Within r2SCAN+rVV10, monoclinic Ag2BaF5 in C2/m is found to have a volume of 14.8 Å³/atom.

Experimentally, Pd (Fm-3m) has a volume of 14.75 Å³/atom (diffraction). Within r2SCAN, rhombohedral Pd in R-3m is found to have a volume of 15.0 Å³/atom.

Within r2SCAN, La3Cu4Ge4 in Immm is found to have a volume of 20.2 Å³/atom.

Within r2SCAN+U, CuFeV4O12 in C2 is found to have a volume of 13.3 Å³/atom.

tetragonal Al5HfRu in P4/mmm was studied in r2SCAN, where its volume equals 16.7 Å³/atom.

Within r2SCAN, Rb3SrHg2F9 in P-3m1 is found to have a volume of 19.6 Å³/atom.

orthorhombic NiPd2Si in Cmcm was studied in r2SCAN, where its volume equals 13.1 Å³/atom.

Within r2SCAN, tetragonal SnTaV2 in P4/mmm is found to have a volume of 16.4 Å³/atom.

orthorhombic Cl8La2Rb in Cmmm was studied in r2SCAN+rVV10, where its volume equals 29.4 Å³/atom.

Within r2SCAN, orthorhombic CrTa6W5 in Immm is found to have a volume of 16.6 Å³/atom.

hexagonal In12Pt7Sr2 in P-6 was studied in r2SCAN, where its volume equals 21.7 Å³/atom.

tetragonal BiCa8Sb5 in I-4 was studied in r2SCAN+rVV10, where its volume equals 30.2 Å³/atom.

orthorhombic F5O2Ru in Immm was studied in r2SCAN+rVV10, where its volume equals 14.9 Å³/atom.

Within r2SCAN, rhombohedral BaGa2Mg2Pd2 in R-3m is found to have a volume of 21.6 Å³/atom.

trigonal O6PaPb2Rb3 in P-3m1 was studied in r2SCAN, where its volume equals 21.1 Å³/atom.

In the lab, Bi3Y5 (Pnma) shows a volume of 28.87 Å³/atom (diffraction). orthorhombic Bi3Y5 in Pnma was studied in r2SCAN+rVV10, where its volume equals 29.2 Å³/atom.

Within r2SCAN, tetragonal Ca2Ga3GePt4 in P-4m2 is found to have a volume of 18.6 Å³/atom.

Within r2SCAN+rVV10, trigonal AgCl6KSe in P312 is found to have a volume of 28.2 Å³/atom.

Within r2SCAN, In3PaF8 in Pm-3m is found to have a volume of 18.8 Å³/atom.

tetragonal K2SiTe5 in I4/mcm was studied in r2SCAN+rVV10, where its volume equals 33.5 Å³/atom.

Within r2SCAN+rVV10, orthorhombic TbFe(CN)6·4H2O in Cmcm is found to have a volume of 11.9 Å³/atom.

Within r2SCAN, CoPd2Al8 in C2/m is found to have a volume of 15.2 Å³/atom.

Within r2SCAN, orthorhombic CoFe3P2 in Pmc21 is found to have a volume of 10.9 Å³/atom.

Within r2SCAN, orthorhombic MoNi4Ru in Cmcm is found to have a volume of 11.7 Å³/atom.